Calculations on anti-Ruddlesden-Popper Sr₄Sb₂O with DFT (PBE) yield a calculated minimum direct band gap of 1.059 eV.
With HSE06@PBE, we obtain for NaLiGe2Ta2O10 in C2 (at 2 GPa) a calculated minimum direct band gap of 5.362 eV.
With DFT (PBE), we obtain for MgZnO2 in P3m1 (+3.6% biaxial strain in the (0001) plane, other dimensions held) a calculated minimum direct band gap of 1.472 eV. When MgZnO2 (alloy, P63mc) is measured, the band gap is 4.5 eV (film).
Calculations on silicon carbide in No. 156 with HSE06@PBE yield a calculated minimum direct band gap of 3.912 eV. Measurements on SiC (3C, F-43m) find a smallest direct gap of 6.0 eV (298 K).
Calculations on BaPbTi₂O₆ in No. 123 with HSE03 yield a calculated minimum direct band gap of 2.504 eV.
With PBE0@PBE, we obtain for Ge₃Si₃N₈ in No. 146 (-1.6% biaxial strain in the (10-10) plane) a calculated minimum direct band gap of 5.561 eV.
Calculations on lead hafnate in No. 160 with hybrid DFT (HSE06) yield a calculated minimum direct band gap of 4.106 eV. In the lab, PbHfO3 (perovskite, Pbam) shows a band gap of 3.4 eV (optical measurement).
Calculations on ZnTe in P3m1 with DFT (PBE) yield a calculated minimum direct band gap of 1.127 eV. Experiment gives ZnTe (F-43m) a band gap of 2.26 eV (bulk).